Simulation summary

Calculations on Mg6MnZnO8 (space group P4/mmm) with r2SCAN yield a magnetic moment of 0.31 Bohr magnetons per atom. Calculations on NaO2V (space group C2/m, monoclinic) with LDA+U yield a magnetic moment of 0.00 Bohr magnetons per atom. With r2SCAN, we obtain for CoFeNi (space group I4mm, tetragonal) (+1% (100) biaxial strain) a magnetic moment of 1.80 Bohr magnetons per atom. Experimentally, unstrained Fe0.333Co0.333Ni0.333 (alloy, Fm-3m) has a saturation moment per atom of 1.702 μB (5 K, SQUID magnetometry). With PBE, we obtain for CuFeNi3Pt3 (space group P-4m2, tetragonal) a magnetic moment of 0.75 Bohr magnetons per atom. Calculations on Pt6Si6Ti (space group P6/mmm, hexagonal) (at a pressure of 10 GPa) with PBEsol yield a magnetic moment of 0.00 Bohr magnetons per atom. With SCAN, we obtain for Co2CuRu (space group Imm2, orthorhombic) a magnetic moment of 1.04 Bohr magnetons per atom. With RPBE, we obtain for FeMnNi4Pt2 (space group C2/m, monoclinic) a magnetic moment of 1.22 Bohr magnetons per atom. With r2SCAN, we obtain for AlCo2Ga (space group Fm-3m, cubic) (at the lattice parameters of Co2MnGa) a magnetic moment of 0.10 Bohr magnetons per atom.